At the a Pourbaix diagram (r2SCAN, with tabulated energies of ions and oxides) level, monoclinic U$_3$ON$_2$ in C2/m, no. 12 (pH: 7) shows a driving force to decompose in water at pH 7 and 0 V of 1.84 eV per atom, a share of its atoms other than O and H that dissolve or leave as gas at pH 7 and 0 V of 40 % and a volume of the solids with oxygen that it turns into at pH 7 and 0 V, over its own of 1.4.

At the a Pourbaix diagram (r2SCAN, with tabulated energies of ions and oxides) level, hexagonal UPtAs (uranium platinum arsenide) in P6$_3$/mmc, no. 194 (pH: 7) shows a driving force to decompose in water at pH 7 and 0 V of 1.22 eV per atom, a share of its atoms other than O and H that dissolve or leave as gas at pH 7 and 0 V of 0.0 % and a volume of the solids with oxygen that it turns into at pH 7 and 0 V, over its own of 0.6.

According to a Pourbaix diagram (r2SCAN, with tabulated energies of ions and oxides), orthorhombic U$_9$B$_2$N$_9$ in Cmmm, no. 65 (pH: 7) has a driving force to decompose in water at pH 7 and 0 V of 2.04 eV per atom, a share of its atoms other than O and H that dissolve or leave as gas at pH 7 and 0 V of 55 % and a volume of the solids with oxygen that it turns into at pH 7 and 0 V, over its own of 1.3.

According to a Pourbaix diagram (r2SCAN+rVV10, with tabulated energies of ions and oxides), Ba3Ca3InBi2 in P-62m (pH: 7) has a driving force to decompose in water at pH 7 and 0 V of 2.74 eV per atom, a share of its atoms other than O and H that dissolve or leave as gas at pH 7 and 0 V of 67 % and a volume of the solids with oxygen that it turns into at pH 7 and 0 V, over its own of 0.2.